Dy2W3O12 (C2/c): theory against experiment

Density. Calculations give 7.78 g/cm³ with r2SCAN. Experiment gives 7690 kg/m³, or 7.69 g/cm³.

Volume. Calculations give 13.41 Å³/atom with r2SCAN. Measurements give 13.48 Å³/atom (diffraction).

Formation energy. Calculations give -2.882 eV/atom with r2SCAN. In the lab it is -4636 kJ/mol, or -2.826 eV/atom (formation enthalpy, 298 K).